Simulation summary

We ran DD-r2SCANH on ZrSrTeO6 [P312] and found that its calculated band-gap energy is 5.98 eV.
In the lab, CuAl0.5Ga0.5O2 (alloy, R-3m) shows a band gap of 2.84 eV (optical absorption). We ran HSE12s on ordered CuAl0.5Ga0.5O2 [R-3m] and found that its calculated band-gap energy is 3.26 eV.
When Li3Ni2Au4 [C2/m] is calculated with HSE06, the calculated band-gap energy is 0.00 eV.
We ran PBE0 on In4BiAs2Sb [C222] (P-4m2 order) (remark: doubtful: the k-mesh, or the interpolation on it, may be too coarse) and found that its calculated band-gap energy is 0.59 eV.
When ordered Sc0.375Ga0.125Al0.5N [Cm] is calculated with GW (G0W0@r2SCAN), the calculated band-gap energy is 4.48 eV.
We ran PBEsol on P2S2Te [I4/mmm] and found that its calculated band-gap energy is 0.00 eV.
We ran r2SCAN on cubic double perovskite TaScPb2O6 and found that its calculated band-gap energy is 3.07 eV.
When Mo3Se4Te2 [P3m1] is calculated with HSE06+D3(BJ), the calculated band-gap energy is 0.91 eV.
As measured, S (Fddd) has a band gap of 2.6 eV (300 K). When S [Pm-3m] is calculated with HISS, the calculated band-gap energy is 0.00 eV.
When Cd2MgSe3 [Immm] is calculated with HSE06, the calculated band-gap energy is 0.75 eV.
We ran BLYP on SnAlPd2 [P2_1/c] (-0.8% uniaxial strain along [001]) and found that its calculated band-gap energy is 0.00 eV.
Measurements on unstrained AuAl2 (Fm-3m) find a band gap of 0 eV (a metal, no gap). We ran SCAN on purple plague (AuAl2) [Fm-3m] (+3% shear strain between [001] and [110]) and found that its calculated band-gap energy is 0.00 eV.
When ordered Cs0.25Rb0.25Li0.5Br [Imm2] is calculated with DD-PBE0, the calculated band-gap energy is 6.94 eV.
When PtRaCl6 [R-3m] is calculated with MN12-SX, the calculated band-gap energy is 3.30 eV.
When GeSi5 [P2/c] (+2% biaxial strain in the (001) plane) is calculated with PBEsol (remark: doubtful: the gap is so narrow that the bands may be crossed or inverted), the calculated band-gap energy is 0.13 eV.
We ran HSE06 on TlSrO6Br [P312] (on the lattice of SrTlO6I) (remark: doubtful: two programs disagree under PBEsol) and found that its calculated band-gap energy is 2.31 eV.
When ordered Cd0.5Hg0.5S0.75Se0.25 [Pm] (-2.25% biaxial strain in the (010) plane) is calculated with HSE06, the calculated band-gap energy is 1.02 eV.
When BiSn2Ag6Ni3 [P3m1] is calculated with HSE06, the calculated band-gap energy is 0.00 eV.
We ran LDA on Zn2BeCdS4 [I-42m] and found that its calculated band-gap energy is 2.10 eV.
We ran evGW0@r2SCAN on Sn4TeS7 [P3m1] and found that its calculated band-gap energy is 1.73 eV.
When SnAgPd2 [P4/mmm] is calculated with WC, the calculated band-gap energy is 0.00 eV.
Measurements on SbAgSe2 (Fm-3m) find a band gap of 0.58 eV (298 K). We ran LAK on SbAgSe2 [R-3m] and found that its calculated band-gap energy is 0.35 eV.
We ran DD-RSH-CAM on Zn2MgTe3 [Imm2] and found that its calculated band-gap energy is 2.69 eV.
When PbCuY [P6_3/mmc] is calculated with HSE06, the calculated band-gap energy is 0.00 eV.
When AlGeTe3 [P-31m] (on the lattice of InGeTe3) is calculated with r2SCAN+rVV10, the calculated band-gap energy is 0.96 eV.
When MoSi3C4 [Pmm2] (Pmm2 order) is calculated with vdW-DF, the calculated band-gap energy is 0.00 eV.
When C10H8N6 [P2_1] (at 1 GPa) is calculated with HISS, the calculated band-gap energy is 5.18 eV.
When h-W2N3 (at 1.5 GPa) is calculated with rVV10, the calculated band-gap energy is 0.00 eV.
When ZnTe (F-43m) is measured, the band gap is 2.39 eV (2 K). We ran PBEsol on ZnTe [I4/m] and found that its calculated band-gap energy is 1.13 eV.
When MgCuZn2Se4 [I-42m] (-1% uniaxial strain along [100]) is calculated with PBEsol+DMFT, the calculated band-gap energy is 0.00 eV.
We ran TASK on Cd2Zn3Se3Te2 [Cm] (on the lattice of Mg2Zn3Se3Te2) and found that its calculated band-gap energy is 2.07 eV.
We ran HSE06 on Li10SiP2Se12 [P4_2mc] (+1% uniaxial strain along [100]) and found that its calculated band-gap energy is 2.45 eV.